DFT results

Within PBEsol, arsenic on the sulfur site (As$_{S}$) (site 5 of 8) in Mg$_{3}$Zn$_{5}$S$_{8}$ (magnesium zinc sulfide) [P3m1] (1 in 24) is found to have a calculated widest gap near the Fermi level of 1.574 eV and a calculated gap between filled and empty levels of 0.000 eV.

The (10-10) surface of Hf4In2BN [P-3m1] (8.6 Å film) was studied in HISS, where its work function equals 3.88 eV.

Within HSE06, CaB2C2 [I4/mcm] is found to have a density of 2.686 g/cm³, a mean distance to the nearest neighbour of 1.766 Å, a lattice constant a of 5.338 Å, a lattice constant c of 7.439 Å and a mean distance from Ca to its 16 nearest neighbours of 2.758 Å. As measured, it has a = 5.373, c = 7.415 Å (X-ray powder diffraction).

Within r2SCAN, Mg substituting for Ca (17-fold site) in CaSi3 [I4/mmm] (1 in 16) is found to have a density of states within about 0.4 eV of the Fermi level of 0.323 states/eV per atom.